Crystal & Space group & Case & Theory & Remark & Result & experiment \\
\hline
Pt4Ni2Pd3 & Immm & - & MS0 & - & total magnetic moment per atom 0.4 Bohr magnetons per atom & - \\
AsKSn & P6$_3$mc, no. 186 & biaxially strained by -1% in the (10$\bar{1}$0) plane & GW (G0W0 from PBEsol) & - & computed band gap E$_g$ 0.5 eV & unstrained AsKSn (P63mc): optical gap 0.65 eV (from a Tauc plot for an indirect gap, at an unstated temperature, by diffuse reflectance) \\
B$_3$In$_3$N$_4$P$_2$ & Amm2, no. 38 & under 10 GPa & SCAN+rVV10 & - & near-Fermi-level density of states (DOS, window half-width ≈ 0.4 eV) 0.183 states/eV per atom & - \\
TiMoIr2Co4 & Amm2 & - & SevenNet-0 (machine-learned potential) & - & G$_{Hill}$ 53.49 GPa; Young's modulus (Voigt–Reuss–Hill average) 148.2 GPa; Poisson's ratio (Voigt–Reuss–Hill average) 0.385; polycrystalline longitudinal elastic wave velocity v$_l$ 4.792 km s⁻¹; aggregate shear-wave velocity V$_S$ 2.073 km s⁻¹; Debye temperature Θ$_D$ from the average sound velocity 298.5 K & - \\
Cd$_5$MgS$_3$Te$_3$ & Cm, no. 8 & - & MACE-MPA-0 (machine-learned potential) & - & G$_{Hill}$ 13.98 GPa; Young's modulus (Voigt–Reuss–Hill average) 37.55 GPa; Poisson's ratio (Voigt–Reuss–Hill average) 0.343; polycrystalline longitudinal elastic wave velocity v$_l$ 3.493 km s⁻¹; aggregate shear-wave velocity V$_S$ 1.707 km s⁻¹; Debye temperature Θ$_D$ from the average sound velocity 182.2 K & - \\
Sr5N2Se2 & C2/m & at 2 GPa & r2SCAN meta-GGA & - & computed band gap E$_g$ 1.1 eV & - \\
kesterite copper zinc germanium sulfide & I$\bar{4}$, no. 82 & - & HSE06 hybrid DFT & - & Debye temperature Θ$_D$ from the average sound velocity 357.6 K & Cu2ZnGeS4 (I-42m): Debye temperature 340 K (polycrystal, from elastic constants, from ultrasonic pulse-echo speeds of sound) \\
Al$_3$Cu$_2$Ni & P4/mmm, no. 123 & - & SevenNet-0 (machine-learned potential) & doubtful: it relaxed to a cell whose proportions differ from the given one's by over 8% & G$_{Hill}$ 25.43 GPa; Young's modulus (Voigt–Reuss–Hill average) 71.44 GPa; elastic modulus C$_{11}$ 168.2 GPa; elastic modulus C$_{12}$ 125.0 GPa; elastic modulus C$_{13}$ 109.2 GPa; elastic modulus C$_{33}$ 128.8 GPa & - \\
Bi$_2$OS$_2$ & P4/nmm, no. 129 & under 2 GPa & CHGNet 0.3.0+D3(BJ) (machine-learned potential) & - & average volume per atom 20 A^3/atom & - \\
CCuS$_2$Sb$_2$ & P3m1, no. 156 & - & SevenNet-0 (machine-learned potential) & doubtful: it relaxed to a cell whose proportions differ from the given one's by over 8%; without LO-TO splitting & ω$_{max}$(Γ) 464 cm^-1 & - \\
GdKSSe & P2/m, no. 10 & - & DFT (PBEsol) & - & theoretical density 4.691 g/cm³; average nearest-neighbor distance 2.899 Å; length of lattice vector a 7.129 Å; b-axis length 4.117 Å; c-axis length 7.787 Å; cell angle beta (conventional cell) 107.8 deg & - \\
Al$_4$BGaP$_6$ & P3m1, no. 156 & with the lattice vectors of GaAl$_4$BAs$_6$ & HSE06 hybrid DFT & - & computed band gap E$_g$ 1.4 eV & - \\
SrCu & Pm-3m & - & DFT-LDA & doubtful: it includes the strain energy of another functional's geometry & energy difference ΔE with respect to the P63/mmc phase 164.1 meV/atom & - \\
Al$_2$CuIr$_2$MnZr$_2$ & P$\bar{4}$m2, no. 115 & - & DFT (PBEsol) & - & theoretical density 10.26 g/cm³; average nearest-neighbor distance 2.677 Å; length of lattice vector a 4.372 Å; c-axis length 6.262 Å; mean bond length between the Cu site and its 8 nearest neighbours 2.707 Å & - \\
AlBa$_2$OSr & P4/mmm, no. 123 & with the lattice vectors of Ba$_2$SrInO & DFT (PBEsol) & - & bulk modulus K 35 GPa & - \\
Br$_4$I$_2$K$_2$Te & C2/m, no. 12 & biaxially strained by -2% in the (010) plane & r2SCAN-L & - & computed band gap E$_g$ 1.9 eV & - \\
Pb$_4$Se$_5$Sn & R$\bar{3}$m, no. 166 & - & r2SCAN+rVV10 & doubtful: it includes the strain energy of another functional's geometry & formation energy per atom -0.6 eV per atom & - \\
HfIr$_2$Sc & Fm$\bar{3}$m, no. 225 & - & DFT-LDA & - & computed band gap E$_g$ 0.0 eV & - \\
MgPbSnTe$_3$ & Imm2, no. 44 & +3% biaxial strain parallel to (100), zero out-of-plane strain & GW (G0W0 from HSE06) & - & computed band gap E$_g$ 0.6 eV & - \\
ClHOSr & P6$_3$mc, no. 186 & - & DFT (PBEsol) & - & computed minimum direct band gap 4.984 eV & - \\
Co$_5$Pb & Cmmm, no. 65 & - & DFT (PBEsol) & - & formation energy per atom 0.3 eV per atom & - \\
Ca$_3$Mg & Cmcm, no. 63 & - & DFT (PBEsol) & - & average volume per atom 36 A^3/atom & - \\
C16H8Br2N2O2 & P21/c & - & DFT-LDA & doubtful: it includes the strain energy of another functional's geometry & formation energy per atom -0.2 eV per atom & - \\
GeMn$_2$ & P6$_3$/mmc, no. 194 & biaxially strained by +0.75% in the (0001) plane & DFT (PBEsol) & - & average volume per atom 12 A^3/atom & - \\